Simulation summary

PBE+D3(BJ) run on tetradymite-type Sb2SeTe2, +0.8% biaxial strain in the (0001) plane (remark: without LO-TO splitting) finished: highest zone-center phonon frequency = 177 cm-1; vs experimental value: unstrained Sb2SeTe2 (rhombohedral tetradymite-type, R-3m): highest zone-centre phonon 168 cm⁻¹ (300 K, polarised micro-Raman)
GGA-PBE run on Pb6W2O10Br3Cl (Amm2), +2% uniaxial strain along [001] finished: volume = 20.3 Å³/atom
r²SCAN run on Mg3NiSi2O8 (Pmc21) finished: largest spin moment on one atom = 1.720 μB
MACE-MPA-0 (machine-learned potential) run on InGaAs2 (Cm) finished: formation energy = -0.28 eV/atom
MACE-MPA-0 (machine-learned potential) run on YAlO3 (C2/m) (remark: without LO-TO splitting) finished: highest zone-center phonon frequency = 740 cm-1
SevenNet-0 (machine-learned potential) run on SnCO4 (P2) finished: bulk modulus = 70 GPa
GGA-PBEsol run on TaNbNi2Al4 (Cm), at 10 GPa finished: longest distance from Ta to its first shell of neighbours = 2.742 Å, change in volume = -5.657 %
PBEsol+D3 run on Zn2SeTe (P3m1) (remark: without LO-TO splitting) finished: highest zone-center phonon frequency = 224 cm-1
GGA-PBE run on ZnZrSb2 (R3m), on the lattice of ZnTiSb2 (remark: doubtful: the gap is so narrow that the bands may be inverted) finished: mean electron effective mass = 0.83 m_e
GGA-PBEsol run on Nb2Se3S, 2D form, +2.25% biaxial strain in its plane finished: mean distance to the nearest neighbour = 2.530 Å, height between the outermost atoms = 3.350 Å, shortest distance from Se to its first shell of neighbours = 2.598 Å, longest distance from Se to its first shell of neighbours = 2.626 Å
GGA-PBEsol run on LiCaIn2 (F-43m) finished: formation energy = -0.32 eV/atom
HSE run on LaSc2S4Br (P4/mmm), +4.5% shear strain between [001] and [100] finished: theoretical band gap = 1.52 eV
GGA-PBE run on Li2Pd2PtSN8 (C2/m), +0.75% shear strain between [010] and [001] finished: density of states within about 0.4 eV of the Fermi level = 0.569 states/eV per atom, energy relative to the unstrained cell = 0.081 meV/atom, shear stress = 0.318 GPa
DFT-LDA run on Ga2BiAlO6 (Cm) finished: theoretical smallest direct gap = 2.505 eV
GGA-PBEsol run on BAlN2 (P-4m2), -1.5% biaxial strain in the (001) plane (remark: doubtful) finished: hole mass (harmonic mean over directions) = 0.719 m_e
PBE+U run on Ba3YFeO6 (R-3c) finished: largest spin moment on one atom = 4.230 μB
PET-OMat-S (machine-learned potential) run on Mg3SnGe2Si2N8 (P1) finished: bulk modulus = 139 GPa
GGA-PBEsol run on Zn2SSe (P-4m2), +1.5% biaxial strain in the (100) plane finished: lattice constant c = 5.580 Å, density = 4.741 g/cm³, mean distance to the nearest neighbour = 2.372 Å, shortest distance from Zn to its first shell of neighbours = 2.347 Å, longest distance from Zn to its first shell of neighbours = 2.445 Å, strain normal to the (100) plane = -1.094 %
GGA-PBEsol run on AlPO4 (P21) finished: energy relative to the P3221 structure = -0.61 meV/atom
rev-vdW-DF2 run on Mn2PBr (R3m) finished: net magnetic moment = 0.49 μB/atom
GGA-PBEsol run on fcc Rh finished: bulk modulus = 299 GPa; vs experimental value: bulk modulus 270 GPa (fcc, 293 K, adiabatic)
GGA-PBEsol run on BaSr2Ti3O9 (Cmmm), +2% biaxial strain in the (001) plane, other dimensions held finished: mean in-plane stress, positive in tension = 7.878 GPa
PET-OMat-S+D3(BJ) (machine-learned potential) run on InGa3As4 (Cm), +0.8% biaxial strain in the (100) plane finished: energy relative to the unstrained cell = 1.319 meV/atom, mean in-plane stress, positive in tension = 1.073 GPa
HSE06@PBE run on Mg2ZnO3 (P-3m1), +1.6% uniaxial strain along [1-100] finished: theoretical smallest direct gap = 5.021 eV
GGA-PBEsol run on RbAlPBr (Cc), +0.5% biaxial strain in the (100) plane finished: energy relative to the unstrained cell = 0.113 meV/atom, mean in-plane stress, positive in tension = 0.158 GPa
r²SCAN run on Na2InScF6 (Fm-3m) (remark: doubtful: it includes the strain energy of another functional's geometry) finished: formation energy = -3.03 eV/atom
GGA-PBE run on Ba2CuWO6 (I4/mmm) finished: net magnetic moment = 0.10 μB/atom
GGA-PBEsol run on NbP (I41md), +2% biaxial strain in the (001) plane, other dimensions held finished: energy relative to the unstrained cell = 18.55 meV/atom, mean in-plane stress, positive in tension = 9.505 GPa
LAK run on HfZrO4 (I41/a) finished: theoretical band gap = 5.00 eV
GGA-PBEsol run on Hf2PtNiSi2 (P21/m) finished: mean distance from the Hf site to its first shell of neighbours = 2.919 Å
rigid-ion Morse (force field) run on Ca2SnTiO6 (Pmm2) (remark: doubtful; without LO-TO splitting) finished: highest zone-center phonon frequency = 836 cm-1
mBJ run on ScAlO3 perovskite (Pnma), -1.5% biaxial strain in the (010) plane finished: theoretical band gap = 5.94 eV